DFT results

PBE gives silver-site lead in 3R-silver chromite (substitution level 1/7) (remark: not the ground state) a lattice constant a of 3.008 Å, a lattice constant c of 19.24 Å, a mean distance from the doped site to its 2 nearest neighbours of 2.335 Å and a change in volume per atom of 2.080 %.
revPBE gives the (100) orthorhombic TiNiSi2 surface [Pmn2_1] (7.6 Å thick film) a work function of 4.20 eV.
r2SCAN gives neutral interstitial oxygen in monoclinic GeSi4 [C2] (Ge-rich case, periodic cell with 30 atoms) (remark: doubtful: it includes the strain energy of another functional's geometry) a formation energy of -2.71 eV.
HSE06@PBE predicts that the (11-20) trigonal Ga2AlAs3 surface [P3m1] (4.1 Å thick film) has a calculated smallest direct gap of 2.441 eV.
PBEsol predicts that phosphorus-site tin in trigonal InBNP [P3m1] (x_Sn = 25%) has a lattice constant a of 3.379 Å, a lattice constant c of 5.831 Å, a mean distance from the doped site to its 3 nearest neighbours of 2.281 Å and a change in volume per atom of 5.531 %.
PBE+D3(BJ) gives beta-AuSe [C2/m] (remark: doubtful) a lattice constant a of 7.745 Å and a lattice constant c of 6.497 Å. Experiment gives it a = 8.355, b = 3.663, c = 6.262 Å (X-ray diffraction, on the paper's own axes).
PBE predicts that Zn substituting for Au (site 2 of 2) in KAuCl4 [P21/c] (1 in 4) has a net spin moment of the cell of 1.008 μB and a largest spin moment on one atom of 0.163 μB.
SCAN gives carbon-site silicon (next to 3 Hf and 3 Ti) in monoclinic Ti3Hf2C2N3 [Cm] (x_Si = 25%) a density of states within about 0.4 eV of the Fermi level of 0.321 states/eV per atom.
revPBE gives hcp Sc [P63/mmc] a density of states within about 0.4 eV of the Fermi level of 1.699 states/eV per atom.
r2SCAN+rVV10 predicts that a sheet of α-GeSe [Pnma] (3 layers) has an ionization potential of 4.71 eV. In experiments on GeSe (orthorhombic layered, Pnma), the ionisation energy is 5.48 eV (XPS).
rSCAN predicts that RbCaF3 [Pm-3m] has a calculated widest gap near the Fermi level of 7.339 eV and a calculated gap between filled and empty levels of 7.339 eV. When it is measured, the band gap is 10.8 eV (perovskite, impurity luminescence excitation spectrum).
r2SCAN predicts that tetragonal Ba4HfZrPb2O12 [I4/mmm] (remark: doubtful: the cell and its end members may not have kept one structure) has an energy of mixing from Ba2ZrPbO6 and Ba2HfPbO6 in the P4/mmm structure of -0.169 meV/atom.